Crystal, Symmetry, Case, Functional, Remark, Result, experiment
trigonal PdCuNiSn2, "P3m1, no. 156", -, DFT (r2SCAN), -, D_calc 8.976 g/cc; mean distance to the closest neighbouring atom 2.582 Å; lattice constant a 4.301 Å; c 5.383 Å; average Cu-site bond length (11 nearest neighbors) 2.873 Å, -
Ba2CoAgN, P4/mmm, -, TM, -, mean atomic volume 23 Å³ per atom, -
trigonal ordered Ga0.75Al0.25P0.5Sb0.5, "P3m1, no. 156", -2% uniaxial strain along [11-20], DFT (r2SCAN), -, N(E) within ~0.2 eV of E_F 0.020 states/eV per atom; total energy per atom referenced to zero strain 3.301 meV atom⁻¹; axial stress under uniaxial loading (tensile positive) -2.204 GPa, -
tetragonal LiNi2P2, "I4/mmm, no. 139", -, DFT (PBEsol), -, mean atomic volume 13 Å³ per atom, volume 13.04 Å³/atom (diffraction)
MgIr2Sn2, P-3m1, -1.5% biaxial strain in the (11-20) plane, DFT (PBEsol), -, frequency of the lowest Γ-point optical mode (negative values denote imaginary frequencies) 73.68 cm^-1, -
NaGaGeSeS3, P1, -, DFT (r2SCAN), -, ⟨ε_∞⟩ 4.726; long-wavelength refractive index n_∞ averaged over polarisation directions 2.174, -
T′-La2CuO4, -, +1% biaxial strain in the (110) plane, DFT (r2SCAN), -, lattice constant a 4.001 Å; c 12.75 Å; D_calc 6.596 g/cc; mean distance to the closest neighbouring atom 2.218 Å; shortest Cu nearest-neighbour distance 2.001 Å; maximum first-shell bond length around copper 2.001 Å, "unstrained La2CuO4 (Cmce): density 7.03 g/cm³ (single crystal, annealed in N2); unstrained La2CuO4 (K2NiF4 type, I4/mmm): a = 3.79, c = 13.19 Å (oxygen excess delta, non-superconducting)"
monoclinic KLiZn3O4, "Cm, no. 8", -, DFT (r2SCAN), -, ΔE_f -1.7 eV atom⁻¹, -
orthorhombic ordered Sn0.5Ge0.5, "Cmc21, no. 36", -, optB88-vdW, -, N(E) within ~0.2 eV of E_F 0.509 states/eV per atom; ⟨v_F⟩ 8.358 10⁵ m/s, -
Au4SnSiS6, Cm, -, DFT (r2SCAN), -, hole eff. mass (directional harmonic avg.) 0.711 m0, -
CaO2, Pna21, -3% biaxial strain in the (001) plane, PET-OMat-S+D3(BJ) (machine-learned potential), -, mean atomic volume 12 Å³ per atom, -
orthorhombic HfMoCN, "Pmn21, no. 31", -, DFT (r2SCAN), -, lattice constant a 3.078 Å; unit-cell parameter b 5.629 Å; c 5.295 Å; D_calc 10.87 g/cc; mean distance to the closest neighbouring atom 2.183 Å, -
Al7As2Sb5, R3m, -, hybrid DFT (HSE06), -, mean atomic volume 27 Å³ per atom, -
tetragonal BaNi2P2, "I4/mmm, no. 139", "+3.6% biaxial strain in the (001) plane, other dimensions held", DFT (PBEsol), -, frequency of the lowest Γ-point optical mode (negative values denote imaginary frequencies) 62.33 cm^-1, -
tetragonal La2TiNbGe2, "P-4m2, no. 115", -, DFT (r2SCAN), -, N(E) within ~0.2 eV of E_F 0.804 states/eV per atom, -
MoSi2C3, I-4m2, -, hybrid DFT (HSE06), doubtful: it includes the strain energy of another functional's geometry, ΔE_f 0.3 eV atom⁻¹, -